{"compound": "R-phase FeBiO₃", "system": "external pressure of 4.5 GPa", "method": "PBEsol+U", "calculated Eg [eV]": 2.16}
{"compound": "K2NaCl3", "space_group": "P-3m1", "system": "P-3m1 order with 17% unlike pairs", "method": "HSE06@PBE", "calculated Eg [eV]": 6.12}
{"compound": "Al₆NP₂As₃", "space_group": "P3m1", "method": "MACE-MPA-0 (machine-learned potential)", "remark": "without LO-TO splitting", "highest-frequency Γ mode without LO–TO splitting [cm^-1]": 693}
{"compound": "Fe₂Ni", "space_group": "Fm-3m", "method": "DFT-LDA", "average volume per atom [Å³/atom]": 12.5}
{"compound": "B3 AgBr", "system": "+1.5% biaxial (001) strain at constant perpendicular cell length", "method": "DFT (PBE)", "remark": "without LO-TO splitting", "highest-frequency Γ mode without LO–TO splitting [cm^-1]": 88, "measured": "unstrained AgBr (Fm-3m): highest zone-centre phonon 79 cm⁻¹ (290 K, far-infrared reflection)"}
{"compound": "SnSi₅C₆", "space_group": "P3m1", "system": "ε_biax = +2.25% in the (0001) plane", "method": "DFT (PBE)", "cell length a [Å]": 3.248, "length of lattice vector c [Å]": 15.61, "ρ_calc [g cm⁻³]": 3.858, "average distance from each atom to its closest neighbor [Å]": 1.914, "minimum distance from C to its nearest neighbors [Å]": 1.863, "maximum first-shell bond length around carbon [Å]": 2.080}
{"compound": "TiZrSr₂O₆", "space_group": "Fm-3m", "system": "same cell size and shape as Ba₂ZrTiO₆", "method": "SCAN", "electron band mass [mₑ]": 0.70}
{"compound": "Ni₃Co", "space_group": "P6₃/mmc", "method": "DFT (PBEsol)", "magnetic moment [Bohr magnetons per atom]": 0.93, "measured": "Co0.25Ni0.75 (alloy, fcc, Fm-3m): saturation moment per atom 0.876 μB (298 K)"}
{"compound": "NbVO5", "space_group": "Cm", "method": "DFT (PBEsol)", "remark": "doubtful", "maximum first-shell bond length around niobium [Å]": 2.197}
{"compound": "MoWS₂Se₂", "system": "ultrathin sheet", "method": "DFT (PBE)", "formation energy per atom [eV per atom]": -0.74}
{"compound": "ZnCdMg₂Te₄", "space_group": "P3m1", "method": "BLYP+D3(BJ)", "average volume per atom [Å³/atom]": 32.2}
{"compound": "Mo₂TiSi₂C₅", "space_group": "R3m", "system": "uniaxial [1-100] strain of +1.5%", "method": "r2SCAN meta-GGA", "density of states N(E) averaged over approximately EF ± 0.2 eV [states/eV per atom]": 0.406}
{"compound": "Mg₂STe", "space_group": "R3m", "method": "PET-OMat-S (machine-learned potential)", "C44 [GPa]": 10.30, "Poisson's ratio from the Hill-averaged bulk and shear moduli": 0.355, "speed of sound (longitudinal, polycrystalline) [km/s]": 4.447, "polycrystalline transverse sound velocity [km/s]": 2.110, "elastic Debye temperature θD [K]": 231.7}
{"compound": "GaNiV₂N", "space_group": "P4/mmm", "system": "same cell size and shape as Mn₂NiGaN", "method": "BLYP", "density of states N(E) averaged over approximately EF ± 0.2 eV [states/eV per atom]": 0.581, "largest local magnetic moment (spin contribution) [Bohr magnetons]": 0.000}
{"compound": "Bi2RuFeO6", "space_group": "R3", "system": "+2.4% biaxial strain in the (0001) plane", "method": "DFT (PBE)", "remark": "not the ground state", "density of states N(E) averaged over approximately EF ± 0.2 eV [states/eV per atom]": 0.693, "largest local magnetic moment (spin contribution) [Bohr magnetons]": 3.467, "strain energy [meV per atom]": 10.36, "mean in-plane stress σ∥ (positive = tensile) [GPa]": 5.303}
{"compound": "Li4TiO4", "space_group": "Cmcm", "system": "+2.25% shear strain between [001] and [010]", "method": "DFT (PBEsol)", "remark": "doubtful", "electron band mass [mₑ]": 3.93}
{"compound": "AgO4I", "space_group": "I-42m", "system": "+1% biaxial strain in the (001) plane, other dimensions held", "method": "PBE+D3(BJ)", "lowest zone-centre optic mode frequency (negative when imaginary) [cm^-1]": 72.73}
{"compound": "BaAs₂", "space_group": "P6/mmm", "method": "PET-MAD-S 1.6 (machine-learned potential)", "average volume per atom [Å³/atom]": 28.6, "measured": "BaAs2 (Pc): volume 28.99 Å³/atom (diffraction)"}
{"compound": "NiPS3", "space_group": "C2/m", "system": "+1% biaxial strain in the (001) plane", "method": "PET-OMat-S+D3(BJ) (machine-learned potential)", "average volume per atom [Å³/atom]": 18.1}
{"compound": "Na", "space_group": "Im-3m", "method": "PBE+D4", "average volume per atom [Å³/atom]": 37.5, "measured": "volume 37.71 Å³/atom (5 K, diffraction)"}
{"compound": "Bi₂LaLiO₇", "space_group": "I-4m2", "system": "under +3.6% shear between [100] and [001]", "method": "DFT (PBE)", "strain energy [meV per atom]": 1.299, "stress in shear [GPa]": 0.716}
{"compound": "β-PbO₂", "space_group": "P4₂/mnm", "system": "uniaxial [110] strain of +0.8%", "method": "DFT (PBE)", "average strain perpendicular to the loading direction [%]": -0.093}
{"compound": "InAl2", "space_group": "Immm", "method": "DFT (PBE)", "formation energy per atom [eV per atom]": 0.15}
{"compound": "Mo₃WS₄Se₄", "space_group": "Cm", "system": "uniaxial [001] strain of +3%", "method": "PBE+D3(BJ)", "maximum first-shell bond length around tungsten [Å]": 2.529, "average strain perpendicular to the loading direction [%]": -0.536}